Computed values

hybrid DFT (HSE06) gives MgCa2F6 (P-31m) (-1.5% [0001] uniaxial strain) a computed smallest direct gap of 9.008 eV. hybrid DFT (HSE06) predicts that ordered In0.5Ga0.5N (P-4m2) (15 GPa) has a computed smallest direct gap of 1.759 eV. As measured, In0.5Ga0.5N (alloy, wurtzite, P63mc) has a band gap of 1.75 eV (film, 295 K, optical absorption). N12-SX gives RbScCdBr6 (P312) a computed smallest direct gap of 4.199 eV. HISS gives MgZn4Se2Te3 (R3m) (at the lattice parameters of MgCd4Se2Te3) a computed smallest direct gap of 1.338 eV. hybrid DFT (HSE06) predicts that SnSb2Te4 (R-3m) has a computed smallest direct gap of 0.535 eV. hybrid DFT (HSE06) gives stannite ZnAg2SnTe4 a computed smallest direct gap of 0.464 eV and a hole mass (harmonic mean over directions) of 0.153 m_e. DD-RSH-CAM predicts that Rb3Ag3Sb2 (R-3m) has a computed smallest direct gap of 2.145 eV. DFT (LDA) gives BaYSe2F (P4/mmm) ((001)-plane biaxial strain: -3%) a computed smallest direct gap of 1.628 eV. hybrid DFT (HSE06) gives In3AlAsSb3 (P3m1) (at the lattice parameters of Ga3AlAsSb3) a computed smallest direct gap of 0.366 eV. r²SCAN+SOC predicts that Au2CdGeS3Se (Cm) has a computed smallest direct gap of 0.869 eV. DD-RSH-CAM predicts that CsRbGaInO4 (P2/m) has a computed smallest direct gap of 5.106 eV. DD-r²SCANH predicts that tantalum pentoxide (Ta2O5) (Cmmm) (6 GPa) has a computed smallest direct gap of 5.070 eV. When Ta2O5 (Amm2) at ambient pressure is measured, the band gap is 4.0 eV (powder, diffuse reflectance).